Formula  Symmetry  Case  Functional  Remark  Result  experimental value
monoclinic As$_{4}$LaLuNa$_{6}$  C2/m, no. 12  -  PBEsol  -  volume 22.5 Å³/atom  -
tetragonal Ni$_{2}$Si (dinickel silicide)  P4/nmm, no. 129  -  MACE-MPA-0 (machine-learned potential)  -  volume 11.5 Å³/atom  Ni2Si (P63/mmc): volume = 10.51 Å³/atom (diffraction)
Ruddlesden-Popper Cd$_{2}$Cl$_{7}$Rb$_{3}$  -  -  SevenNet-l3i5 (machine-learned potential)  -  elastic constant C44 6.01 GPa; Poisson's ratio (Hill average) 0.314; longitudinal speed of sound in a polycrystal 3.169 km/s; transverse speed of sound in a polycrystal 1.649 km/s; elastic Debye temperature 174.0 K  -
TaIr8Al27  R3m  far pair  r²SCAN  -  lattice constant a 12.85 Å; lattice constant c 23.57 Å; shortest distance between the two Ta atoms 7.421 Å  -
RaSnF6  R-3  (11-20) surface, 7.6 Å film  HISS+SOC  -  computed smallest direct gap 8.818 eV  -
monoclinic CuScSe$_{2}$  C2/m, no. 12  (100) surface, slab thickness = 12.5 Å  r²SCAN  -  ionization potential 5.01 eV  -
triclinic Cl$_{2}$PtTe  P$\bar{1}$, no. 2  ultrathin sheet, 2-layer  r²SCAN+rVV10  -  mean distance to the nearest neighbour 2.454 Å; height between the outermost atoms 13.85 Å; mean spacing of the layers 7.412 Å  -
Ag12AlGa5  P-62m  -  PET-OMat-S (machine-learned potential)  -  elastic constant C44 23.84 GPa; highest zone-centre vibration of the computed cell 230.6 cm⁻¹; energy of mixing from Ag2Al and Ag2Ga in the P-62m structure -1.246 meV/atom; Poisson's ratio (Hill average) 0.344; longitudinal speed of sound in a polycrystal 3.688 km/s; transverse speed of sound in a polycrystal 1.797 km/s  -
trigonal HgTe$_{6}$Zn$_{5}$  P31m, no. 157  -  PBEsol  -  hole mass (harmonic mean over directions) 0.174 m_e; energy of mixing from ZnTe and HgTe in the P63mc structure 3.675 meV/atom  -
CuFe$_{2}$Zr$_{3}$  -  slab model of the (110) surface, thickness of about 9 Å, with substitution of the outermost Cu by Au  SOGGA  -  computed band gap 0.00 eV  -
Ni2AuSn4  R-3m  Li substituting for Au, 1 in 4  PBEsol  -  density of states within about 0.4 eV of the Fermi level 0.376 states/eV per atom  -
rhombohedral Au$_{2}$CuSr  R$\bar{3}$m, no. 166  (10$\bar{1}$0) surface, slab thickness = 5.1 Å  PBEsol  doubtful  density of states within about 0.2 eV of the Fermi level 0.399 states/eV per atom  -
monoclinic ScVO$_{4}$ (scandium vanadate)  C2/c, no. 15  titanium-for-scandium substitution (Ti$_{\mathrm{Sc}}$), 1/4 substitution  DD-RSH-CAM  doubtful  computed widest gap near the Fermi level 3.807 eV  undoped ScVO4 (I41/amd): optical gap = 3.49 eV (77 K, lowest band of the luminescence excitation spectrum)
HfFe2B2  I4/mmm  neutral O interstitial, 40-atom cell  vdW-DF2  -  density of states within about 0.4 eV of the Fermi level 0.639 states/eV per atom; spin polarisation near the Fermi level 4.57 %; net spin moment of the cell 2.525 μB; largest spin moment on one atom 1.529 μB  -
trigonal Ba$_{3}$O$_{9}$ScTa$_{2}$  P$\bar{3}$m1, no. 164  neutral tantalum vacancy (V$_{\mathrm{Ta}}$), 30 atoms per supercell  r²SCAN+rVV10  -  density of states within about 0.4 eV of the Fermi level 0.621 states/eV per atom  -
orthorhombic CaTeO$_{4}$ (calcium tellurate)  Pbcn, no. 60  sulfur-for-oxygen substitution (S$_{\mathrm{O}}$) (next to 2 Te), 1/32 substitution  rev-vdW-DF2  -  computed widest gap near the Fermi level 2.303 eV; computed gap between filled and empty levels 2.303 eV  -
orthorhombic CaHgP$_{2}$Sr  Cmc2$_{1}$, no. 36  neutral calcium antisite on the strontium site (Ca$_{\mathrm{Sr}}$), 30 atoms per supercell  HSE06  -  computed widest gap near the Fermi level 1.163 eV; computed gap between filled and empty levels 1.163 eV  -
rhombohedral P$_{3}$SSc$_{8}$Te$_{3}$  R$\bar{3}$m, no. 166  neutral phosphorus vacancy (V$_{\mathrm{P}}$), 30-atom supercell, referenced to the pure elements  PET-MAD-S 1.6 (machine-learned potential)  -  formation energy 4.21 eV  -
orthorhombic B$_{4}$MoV$_{2}$  Immm, no. 71  (100) surface, slab thickness = 4.5 Å  HSE06  doubtful: it includes the strain energy of another functional's geometry  surface energy 3.70 J/m2  -
rhombohedral NiO$_{6}$PtSr$_{3}$  R$\bar{3}$c, no. 167  neutral strontium vacancy (V$_{\mathrm{Sr}}$), 44 atoms per supercell  PBEsol  doubtful: the moment doesn't fit the electron count, so bands are partly filled on this k-mesh  net spin moment of the cell 9.82 μB; largest spin moment on one atom 1.641 μB  -
monoclinic AgBPt$_{2}$  P2$_{1}$/m, no. 11  (110) surface, slab thickness = 12.5 Å  HSE06  -  density of states within about 0.2 eV of the Fermi level 0.230 states/eV per atom  -
Ba5AgZn4  P4/mmm  (110) surface, 11.3 Å film  r²SCAN  -  computed band gap 0.00 eV  -
monoclinic CoO$_{4}$V  C2/m, no. 12  (001) surface, slab thickness = 5.9 Å  PBEsol+U  -  magnetic moment 0.50 μB/atom  -
hexagonal FeNb$_{2}$V$_{3}$  P6$_{3}$/mmc, no. 194  (10$\bar{1}$0) surface, slab thickness = 8.6 Å  r²SCAN  -  surface energy 2.88 J/m2  -